1. YLu2ScO6 (space group No. 146), ε_biax = +1% in the (11-20) plane, all other strains zero: DFT (PBEsol) CBM effective mass 0.50 m_e
2. TiGeO4 (space group No. 30): DFT (PBE) mean atomic volume 10.0 Å^3/atom
3. CaAg (space group No. 63), biaxially strained by +1% in the (001) plane: MACE-MPA-0 (machine-learned potential) mean atomic volume 27.6 Å^3/atom; vs measured: unstrained CaAg (Cmcm): volume 27.05 Å³/atom (diffraction)
4. YScAl2O6 (space group No. 14): PBE0+D3(BJ) calculated band-gap energy 5.72 eV
5. ScAlP2 (space group No. 156), under 1 GPa: DFT (PBE) lowest zone-center optical phonon frequency (negative if imaginary) 71.32 cm^-1, orientationally averaged electronic relative permittivity ε_r,∞ 8.805, mean long-wavelength refractive index 2.967
6. TaNbV4 (space group No. 216): SevenNet-0 (machine-learned potential) (remark: without LO-TO splitting) top zone-centre optical mode 164 cm^-1
7. RuCoH3 (space group No. 63), constrained to the ZrCoH3 lattice: optB86b-vdW density of states within about 0.2 eV of the Fermi energy 0.691 states/eV per atom, spin polarisation near the Fermi level -60.52 %, largest atomic spin magnetic moment 1.618 Bohr magnetons
8. HfZrS4 (space group R-3m): DFT (PBE) mean atomic volume 19.4 Å^3/atom
9. CoNiSi4 (space group No. 123): PET-MAD-S 1.6 (machine-learned potential) (remark: without LO-TO splitting) top zone-centre optical mode 402 cm^-1
10. Hg8S5Se3 (space group No. 156): DFT (PBEsol) mean atomic volume 26.8 Å^3/atom
11. HgZnSe2 (space group No. 156): MACE-MPA-0+D3(BJ) (machine-learned potential) (remark: without LO-TO splitting) top zone-centre optical mode 202 cm^-1
12. CrOsHgZn (space group No. 99), under 8 GPa: DFT (PBEsol) mean atomic volume 14.6 Å^3/atom
13. BiTeF (space group No. 186): DFT-LDA formation energy from the elements -1.17 eV/atom
14. PtPd2NiSi4 (space group No. 6): DFT (PBEsol) mean atomic volume 14.0 Å^3/atom
15. FeCo9 (space group No. 187), under 4.5 GPa: DFT (PBE) volume change -2.087 %
16. OsPAs (space group No. 31): DFT (PBE) mean atomic volume 16.1 Å^3/atom
17. In5PAs4 (space group No. 82), biaxially strained by -1% in the (001) plane: r²SCAN+D3(BJ)-ATM mean atomic volume 27.3 Å^3/atom
18. Sb4S3Se3, sheet, +1% biaxial strain in its plane: r2SCAN meta-GGA (remark: doubtful) ionisation energy 5.79 eV
19. RuIr (space group No. 123): r2SCAN meta-GGA formation energy from the elements -0.03 eV/atom
20. CoNiAl2 (space group Pmn21): DFT (PBEsol) crystallographic density D_x 6.031 g/cm^3, average nearest-neighbor distance ⟨d_NN⟩ 2.425 angstrom, unit-cell edge length a 4.054 angstrom, b-axis lattice constant 4.736 angstrom, c 4.921 angstrom, average nearest-neighbor distance at the 8-coordinate Al site 2.515 angstrom
21. GeSi3 (space group Pmn21), -1.5% biaxial strain in the (010) plane: SevenNet-l3i5 (machine-learned potential) lowest zone-center optical phonon frequency (negative if imaginary) 104.9 cm^-1
22. Cd3Te3O10 (space group No. 4): DFT (PBE) (remark: doubtful: it includes the strain energy of another functional's geometry) formation energy from the elements -0.89 eV/atom
23. Mg5Cd2O7 (space group No. 12): SevenNet-0 (machine-learned potential) bulk modulus K 143 GPa
24. WMo3N4 (space group No. 12): DFT (PBE) mean atomic volume 10.1 Å^3/atom
25. CdTiO2S (space group No. 123): DFT-LDA formation energy from the elements -2.11 eV/atom
26. FeCo3 (space group No. 123): DFT (PBE) density of states within about 0.2 eV of the Fermi energy 1.045 states/eV per atom, average Fermi velocity 3.207 10⁵ m/s, spin polarisation near the Fermi level -59.07 %, largest atomic spin magnetic moment 2.412 Bohr magnetons
27. Ti12BCSi4 (space group No. 189), biaxially strained by -0.8% in the (0001) plane: DFT (PBE) density of states within about 0.4 eV of the Fermi energy 0.616 states/eV per atom, energy relative to the unstrained structure 1.982 meV/atom, mean in-plane stress σ_∥ (positive = tensile) -2.610 GPa
28. Sr2PdO3 (space group Immm): DFT (PBE) mean atomic volume 15.5 Å^3/atom; vs measured: volume 15.05 Å³/atom (diffraction)
29. Cd3Sb2 (space group No. 224): r2SCAN meta-GGA unit-cell edge length a 6.763 angstrom, crystallographic density D_x 6.236 g/cm^3, average nearest-neighbor distance ⟨d_NN⟩ 2.928 angstrom; vs measured: Cd3Sb2 (monoclinic): density 7.07 g/cm³
30. YScGa4N6 (space group No. 8), biaxially strained by +0.8% in the (100) plane: MS2 calculated band-gap energy 2.72 eV
31. In2Hf2O7 (space group No. 12), constrained to the In2Ge2O7 lattice: HSE06@PBE calculated E_g^dir 3.830 eV
32. Li2TaNbO6 (space group No. 148), uniaxial strain ∥ [0001]: +1.5%: DFT (PBE) CBM effective mass 0.62 m_e